Ga3AlP2Sb2 in R3m, No. 160, uniaxial strain ∥ [11-20]: -2.4% by r2SCAN+rVV10 → energy relative to the unstrained cell 4.193 meV/atom, uniaxial stress, positive in tension -2.462 GPa
Mo-Pt compound MoPt in P-6m2, No. 187, at the lattice parameters of MoRu by r2SCAN → density of states within about 0.2 eV of the Fermi level 0.684 states/eV per atom, mean Fermi velocity 6.206 10⁵ m/s, Drude plasma energy (mean over directions) 7.391 eV, Drude plasma energy (in the basal plane) 7.595 eV, Drude plasma energy (along c) 6.965 eV, resistivity times mean free path, ρλ (mean over directions) 6.239 10⁻¹⁶ Ω m²
Mg2ZnSTe2 in Imm2, No. 44 by mBEEF → hole mass (harmonic mean over directions) 0.461 m_e
In3GaP3As in Pm, No. 6, (001) biaxial strain, ε = -1.5% by PBEsol → lowest optical phonon at the zone centre (negative if imaginary) 51.22 cm⁻¹
Li2CuPS4 in I-4 by PBEsol → bulk modulus 48 GPa
CaHfP (calcium hafnium phosphide) in P4/nmm, No. 129 by PET-MAD-S 1.6 (machine-learned potential) → volume 21.4 Å³/atom
VPdS2 in R-3m by AM05 → formation energy -0.69 eV/atom
MgSO4 in I-4, No. 82 by HISS → computed smallest direct gap 8.327 eV
Ca4AsSe2Cl in I4/mmm, No. 139 by vdW-DF → volume 27.6 Å³/atom
Ti2Nb2SeS in Imma by LDA → density of states within about 0.4 eV of the Fermi level 0.632 states/eV per atom
InGa5PAs5 in P3m1 by r2SCAN (remark: without LO-TO splitting) → highest zone-center phonon 362 cm-1
W-Al compound WAl5 in P6322, No. 182 by r2SCAN → volume 15.1 Å³/atom
Na4Cu2PSb in Amm2 by PBEsol → lowest optical phonon at the zone centre (negative if imaginary) 81.38 cm⁻¹
MoGeSi in Imm2, No. 44, at the lattice parameters of TiGeSi by HISS → density of states within about 0.2 eV of the Fermi level 0.232 states/eV per atom, mean Fermi velocity 4.352 10⁵ m/s
W-Mo-Pt compound WMoPt4 in P4/mmm, No. 123, uniaxial strain ∥ [001]: +0.8% by PBEsol (remark: without LO-TO splitting) → highest zone-center phonon 234 cm-1
hcp Au by r2SCAN → volume 17.6 Å³/atom [experiment: volume = 17.77 Å³/atom (diffraction)]